Within r2SCAN, orthorhombic Y2PtSi (Amm2, no. 38) is found to have a root-mean-square band velocity at EF of 3.59 10⁵ m/s, a plasma frequency along the a axis of 2.80 eV, a ħω_p,b of 3.70 eV and an intraband plasma frequency for c-axis polarisation of 1.52 eV.
As measured, Li2O2 (P63/mmc) has a volume of 8.47 Å³/atom (diffraction). Within r2SCAN+U+rVV10, hexagonal Li2O2 (P63/mmc) is found to have a V/N of 7.9 Å³/atom.
When BeS (F-43m) is measured, the band gap is 5.5 eV. zinc-blende BeS (F-43m) was studied in DD-RSH-CAM, where its computed electronic band gap equals 4.70 eV.
cubic ScRu4Ga3 (Im-3m, no. 229) was studied in r2SCAN (remark: the magnetic order is undecided), where its magnetization M equals 0.11 μ_B/atom.
The (010) facet of orthorhombic La2Ni2Cd3 (Cmmm, no. 65) (no spin) was studied in r2SCAN, where its E_surf equals 0.72 J/m².
Within r2SCAN, tetragonal RhPd4 (I4/m, no. 87) is found to have a density ρ of 11.85 g cm⁻³, a decomposition energy (negative if stable) of 41 meV atom⁻¹, a cohesive energy per atom of 4.33 eV per atom and a total density of states (TDOS) at EF of 0.90 per eV per atom.
Within AMSET without the carriers' screening of phonons (r2SCAN's bands fitted to HSE06's, with spin-orbit coupling), orthorhombic Ba2ZnSb2 (Ibam, no. 72) is found to have a μe (AMSET, 600 K) of 9 cm2/V·s, an n-type PF_max at 600 K calculated with AMSET of 10.8 μW/(cm K²), an n-type Seebeck coefficient S (10¹⁹ cm⁻³, 600 K, AMSET) of -423 μV/K, a peak n-type ZT at 600 K with an assumed lattice thermal conductivity of 0.43, a second-best-axis μn at 600 K computed with AMSET of 7 cm2/V·s and a Fröhlich scattering rate for electrons in the pristine material at 600 K of 217.5 per ps.
cubic MgCu4In (F-43m, no. 216) was studied in anisotropic Eliashberg theory in r2SCAN, where its r2SCAN superconducting critical temperature from the anisotropic Eliashberg equations equals 0.1 K.
Within r2SCAN, the (102) surface of Fe4CoB2P (I4/mcm) is found to have an E_surf of 2.01 J/m².
tetragonal Ba2PdGa7 (P4mm, no. 99) was studied in r2SCAN, where its G-modulus equals 30 GPa and its tensile modulus equals 77 GPa.
orthorhombic Ca4Ga3Si (Pmm2, no. 25) was studied in phonons alone in r2SCAN, at 300 K, where its r2SCAN electron mean free path at 300 K, including any spin-orbit correction equals 5.3 nm and its r2SCAN electron-phonon resistivity at 300 K, SOC-corrected where applicable equals 47.79 μΩ cm.
monoclinic BiSbTe3 (P21/m, no. 11) (temperature: 600, bands: hse06, carriers: electrons, doping: 19) was studied in AMSET without the carriers' screening of phonons (r2SCAN's bands fitted to HSE06's, with spin-orbit coupling), where its POP share of the total electron scattering rate at 600 K (pure crystal) equals 85 %, its Fröhlich scattering rate for electrons in the pristine material at 600 K equals 51.1 per ps, its electrical conductivity at an electron concentration of 10¹⁹ cm⁻³ and 600 K (AMSET) equals 333 S/cm and its n-type Seebeck coefficient S (10¹⁹ cm⁻³, 600 K, AMSET) equals -151 μV/K.